DFT results

ordered Cd₀.₇₅Hg₀.₂₅S₀.₅Te₀.₅ (P3m1), 6 GPa
functional: PET-MAD-S 1.6 (machine-learned potential)
lowest optical phonon at the zone centre (negative if imaginary): 14.92 cm⁻¹

NaZnSb (sodium zinc antimonide) (P6̄m2)
functional: PET-MAD-S 1.6 (machine-learned potential)
volume: 27.1 Å³/atom
experiment: NaZnSb (P4/nmm): volume = 24.61 Å³/atom (diffraction)